HSE06 predicts that CsRbBr2F2 in Cmcm has a volumetric mass density of 3.861 g/cm3, an average nearest-neighbor distance of 2.571 angstrom, an a-axis lattice constant of 5.979 angstrom, a b-axis length of 19.99 angstrom, a lattice parameter c of 5.992 angstrom and an average distance between Rb and its 5 nearest neighbours of 2.949 angstrom.
r2SCAN gives monoclinic Co1 Pd1 Sb4 in P21/c, monoclinic a volumetric mass density of 8.358 g/cm3, an average nearest-neighbor distance of 2.545 angstrom, an a-axis lattice constant of 6.380 angstrom, a b-axis length of 6.402 angstrom, a lattice parameter c of 6.354 angstrom and an angle between the a and c axes of the conventional cell of 92.70 °.
r2SCAN gives tetragonal C4 Cu4 Lu1 Y3 in I-42m, tetragonal a volumetric mass density of 6.626 g/cm3, an average nearest-neighbor distance of 2.076 angstrom, an a-axis lattice constant of 5.281 angstrom, a lattice parameter c of 13.37 angstrom, an average distance between Y and its 4 nearest neighbours of 2.521 angstrom and an average distance between Lu and its 4 nearest neighbours of 2.462 angstrom.
r2SCAN gives monoclinic Al1 As1 In3 Sb3 in Cm, monoclinic a volumetric mass density of 5.288 g/cm3, an average nearest-neighbor distance of 2.630 angstrom, an a-axis lattice constant of 8.963 angstrom, a b-axis length of 8.984 angstrom, a lattice parameter c of 7.738 angstrom and an angle between the a and c axes of the conventional cell of 125.1 °.
r2SCAN predicts that orthorhombic Ag1 Au1 La2 in Pmn21, orthorhombic has a volumetric mass density of 8.633 g/cm3, an average nearest-neighbor distance of 3.103 angstrom, an a-axis lattice constant of 4.915 angstrom, a b-axis length of 7.681 angstrom, a lattice parameter c of 5.937 angstrom and an average distance between Au and its 9 nearest neighbours of 3.180 angstrom.
r2SCAN predicts that orthorhombic Au1 Cu2 La4 Ru1 in Pmm2, orthorhombic has a volumetric mass density of 7.973 g/cm3, an average nearest-neighbor distance of 2.804 angstrom, an a-axis lattice constant of 4.062 angstrom, a b-axis length of 4.688 angstrom, a lattice parameter c of 10.72 angstrom and an average distance between Cu and its 2 nearest neighbours of 2.700 angstrom.
HSE06 gives monoclinic Al1 As6 Ga3 In6 P4 in Pm, monoclinic a volumetric mass density of 4.959 g/cm3, an average nearest-neighbor distance of 2.500 angstrom, an a-axis lattice constant of 7.159 angstrom, a b-axis length of 4.134 angstrom, a lattice parameter c of 17.12 angstrom and an angle between the a and c axes of the conventional cell of 98.01 °.
r2SCAN gives tetragonal Hf1 Si2 Ta2 in P4/mbm, tetragonal a volumetric mass density of 12.21 g/cm3, an average nearest-neighbor distance of 2.558 angstrom, an a-axis lattice constant of 6.823 angstrom, a lattice parameter c of 3.484 angstrom and an average distance between Hf and its 4 nearest neighbours of 2.696 angstrom.
r2SCAN predicts that tetragonal Co1 Ni5 Ru6 Ti2 W2 in I-42m, tetragonal has a volumetric mass density of 11.51 g/cm3, an average nearest-neighbor distance of 2.587 angstrom, an a-axis lattice constant of 5.248 angstrom, a lattice parameter c of 14.90 angstrom, an average distance between Co and its 12 nearest neighbours of 2.592 angstrom and an average distance between Ni and its 12 nearest neighbours of 2.622 angstrom.
r2SCAN gives NbMo2C3 in P-62c a volumetric mass density of 8.275 g/cm3, an average nearest-neighbor distance of 2.209 angstrom, an a-axis lattice constant of 5.117 angstrom, a lattice parameter c of 5.678 angstrom, an average distance between Mo and its 6 nearest neighbours of 2.214 angstrom and an average distance between Nb and its 6 nearest neighbours of 2.229 angstrom.
Experimentally, TiNiO3 (hexagonal, R-3) has a density of 5 g/cm³ (298 K). Experimentally, TiNiO3 (R3c) has a = 5.039, c = 13.84 Å (film, high-resolution X-ray diffraction). r2SCAN predicts that TiNiO3 in R3c (remark: not the ground state) has a volumetric mass density of 5.125 g/cm3, an average nearest-neighbor distance of 1.896 angstrom, an a-axis lattice constant of 5.011 angstrom, a lattice parameter c of 13.81 angstrom and an average distance between Ti and its 6 nearest neighbours of 1.995 angstrom.
PBEsol gives Mn6Fe3Co2Ni in Cm a volumetric mass density of 9.257 g/cm3, an average nearest-neighbor distance of 2.382 angstrom, an a-axis lattice constant of 8.873 angstrom, a b-axis length of 7.297 angstrom, a lattice parameter c of 4.253 angstrom and an angle between the a and c axes of the conventional cell of 118.6 °.
PBEsol predicts that monoclinic Cd1 Hg4 Mg3 Se8 in C2, monoclinic has a volumetric mass density of 6.768 g/cm3, an average nearest-neighbor distance of 2.531 angstrom, an a-axis lattice constant of 26.38 angstrom, a b-axis length of 4.334 angstrom, a lattice parameter c of 7.009 angstrom and an angle between the a and c axes of the conventional cell of 97.26 °.
HSE06 gives monoclinic B2 Li2 S3 Se1 in C2, monoclinic a volumetric mass density of 2.854 g/cm3, an average nearest-neighbor distance of 2.064 angstrom, an a-axis lattice constant of 9.843 angstrom, a b-axis length of 5.362 angstrom, a lattice parameter c of 5.478 angstrom and an angle between the a and c axes of the conventional cell of 122.0 °.
r2SCAN gives triclinic Mo3 O16 W1 Zr2 in P1, triclinic a volumetric mass density of 5.258 g/cm3, an average nearest-neighbor distance of 1.834 angstrom, an a-axis lattice constant of 6.991 angstrom, a b-axis length of 6.997 angstrom, a lattice parameter c of 7.490 angstrom and an average distance between Mo and its 5 nearest neighbours of 1.877 angstrom.
r2SCAN gives BaSr2Fe3O9 in P-3m1 a volumetric mass density of 5.971 g/cm3, an average nearest-neighbor distance of 2.087 angstrom, an a-axis lattice constant of 5.472 angstrom, a lattice parameter c of 6.693 angstrom, an average distance between Ba and its 12 nearest neighbours of 2.753 angstrom and an average distance between Sr and its 12 nearest neighbours of 2.726 angstrom.
r2SCAN predicts that triclinic Ag1 Au3 O4 in P-1, triclinic has a volumetric mass density of 10.06 g/cm3, an average nearest-neighbor distance of 2.012 angstrom, an a-axis lattice constant of 6.716 angstrom, a b-axis length of 6.724 angstrom, a lattice parameter c of 6.769 angstrom and an average distance between Au and its 2 nearest neighbours of 2.007 angstrom.
PBEsol predicts that tetragonal As1 Fe2 Ni10 P1 in I4/mmm, tetragonal has a volumetric mass density of 8.396 g/cm3, an average nearest-neighbor distance of 2.309 angstrom, an a-axis lattice constant of 5.060 angstrom, a lattice parameter c of 12.43 angstrom, an average distance between P and its 8 nearest neighbours of 2.235 angstrom and an average distance between As and its 8 nearest neighbours of 2.297 angstrom.
r2SCAN gives monoclinic Ca2 O8 Se1 W1 in P2/c, monoclinic a volumetric mass density of 5.091 g/cm3, an average nearest-neighbor distance of 1.842 angstrom, an a-axis lattice constant of 5.157 angstrom, a b-axis length of 11.48 angstrom, a lattice parameter c of 5.189 angstrom and an angle between the a and c axes of the conventional cell of 90.01 °.
HSE06 gives Cs3Rb2AuSb2 in R-3m a volumetric mass density of 4.766 g/cm3, an average nearest-neighbor distance of 3.390 angstrom, an a-axis lattice constant of 6.386 angstrom, a lattice parameter c of 29.89 angstrom and an average Sb nearest-neighbor distance of 2.670 angstrom.
r2SCAN predicts that monoclinic As1 P1 Pt1 Rb4 in C2/m, monoclinic has a volumetric mass density of 3.905 g/cm3, an average nearest-neighbor distance of 2.971 angstrom, an a-axis lattice constant of 18.78 angstrom, a b-axis length of 5.846 angstrom, a lattice parameter c of 10.13 angstrom and an angle between the a and c axes of the conventional cell of 100.4 °.
PBEsol predicts that orthorhombic Co6 Fe6 Mn1 Ni1 in Amm2, orthorhombic has a volumetric mass density of 8.659 g/cm3, an average nearest-neighbor distance of 2.409 angstrom, an a-axis lattice constant of 2.800 angstrom, a b-axis length of 3.967 angstrom, a lattice parameter c of 27.71 angstrom and an average distance between Mn and its 8 nearest neighbours of 2.438 angstrom.
r2SCAN predicts that RaBr4 in P-1 has a volumetric mass density of 5.040 g/cm3, an average nearest-neighbor distance of 2.836 angstrom, an a-axis lattice constant of 5.432 angstrom, a b-axis length of 8.312 angstrom, a lattice parameter c of 8.545 angstrom and an average Br nearest-neighbor distance of 2.707 angstrom.
r2SCAN+D3(BJ) predicts that rhombohedral Hf1 Se6 V1 Zr1 in R3, rhombohedral has a volumetric mass density of 6.192 g/cm3, an average nearest-neighbor distance of 2.581 angstrom, an a-axis lattice constant of 6.346 angstrom, a lattice parameter c of 18.33 angstrom and an average distance between Se and its 3 nearest neighbours of 2.625 angstrom.